Calculated properties

Within r2SCAN, tetragonal Zr16CoSi7 in I422 is found to have a largest atomic moment of 1.33 μB, a magnetisation of 0.00 T, a size of the spin polarisation at Fermi level of 0.00 % and a lead of parallel spins over the best other order of -4 meV per magnetic atom.

Rb3K3Se2S4 in P-62m was studied in HSE06, where its theoretical band gap equals 2.01 eV.

orthorhombic Sc5Si2Sb2 in Cmce was studied in r2SCAN, where its bulk modulus equals 79 GPa.

BaCuO2 in Cmcm was studied in r2SCAN, where its density equals 5.97 g/cm³, its energy above competing phases equals 21 meV/atom and its cohesive energy equals 4.75 eV/atom.

cubic Pb8CrTi7O24 in Pm-3m was studied in HSE06, where its density equals 8.41 g/cm³.

Within r2SCAN+rVV10, triclinic CdAlCl4 in P-1 is found to have a density of 2.92 g/cm³, an energy above competing phases of 12 meV/atom and a cohesive energy of 3.30 eV/atom.

hexagonal Y3Co8Sn4 in P6_3mc was studied in r2SCAN, where its shear modulus equals 48 GPa and its Young's modulus equals 127 GPa.

AgCuIn2S4 in I-4 was studied in the study of doping limits (r2SCAN, against HSE06's band edges), where its n-type doping limit below the conduction-band bottom equals -0.13 eV and its p-type doping limit above the valence-band top equals 0.08 eV.

rhombohedral MgCN2 in R-3m was studied in HSE06, where its theoretical least direct gap equals 5.87 eV, its density equals 2.45 g/cm³ and its energy above competing phases equals -267 meV/atom.

Within HSE06, orthorhombic Sr2Ta2O7 in Cmcm is found to have a complexity factor of the electrons in HSE06 of 1.2, an electron mass in HSE06, in the lightest direction of 0.45 mₑ, an electron mass in HSE06, in the heaviest direction of 3.44 mₑ, a least vertical distance from the electrons' band to the next, near its edge, in HSE06 of 0.24 eV, an assured complexity factor of the electrons in HSE06 of 1.2 and an assured density-of-states mass of the electrons in HSE06 of 1.08 mₑ.

orthorhombic NbSb3O7 in C222_1 was studied in r2SCAN, where its theoretical band gap equals 1.40 eV.

orthorhombic Pb27Sn8ReTe36 in Amm2 was studied in HSE06, where its theoretical band gap equals 0.00 eV.

PdAs2O6 in P-31m was studied in PBEsol, where its formation energy equals -1.00 eV/atom.

Within r2SCAN, orthorhombic GdNi2Sn in Pmma is found to have a bulk modulus of 93 GPa.

Within r2SCAN, C15b Laves phase CaMgNi4 is found to have a magnetic moment of 0.23 μB/atom.

Within r2SCAN, monoclinic Sc4Pt2GeAs in Pm is found to have a magnetic moment of 0.00 μB/atom.

monoclinic Cd3O2S in Cc was studied in r2SCAN, where its magnetic moment equals 0.00 μB/atom.

trigonal ordered Mg0.125Cd0.875O in P3m1 was studied in r2SCAN, where its density equals 6.23 g/cm³, its energy above competing phases equals 89 meV/atom and its cohesive energy equals 3.38 eV/atom.

monoclinic LiAgCl4 in C2/c was studied in r2SCAN+D4, where its magnetic moment equals 0.00 μB/atom.

The (11-20) facet of hexagonal In2Bi in P6_3/mmc was studied in RPBE, where its work function equals 3.79 eV.

monoclinic CuP2 in P2_1/c was studied in r2SCAN, where its electronic permittivity by r2SCAN equals 14.49. Measurements on CuP2 (monoclinic, P21/c) find an electronic permittivity of 10.5 (film, 300 K, spectroscopic ellipsometry).

tetragonal Zn2GeTe4 in I-4 was studied in HSE06+D3, where its volume equals 28.4 Å³/atom.

Within r2SCAN, the (110) surface of Ni2TiGe in Fm-3m is found to have an adsorption energy of whole NH3 in r2SCAN of -1.33 eV.

Within r2SCAN, the (221) surface of Mo2MnB2 in P4/mbm is found to have a surface energy of 3.27 J/m2.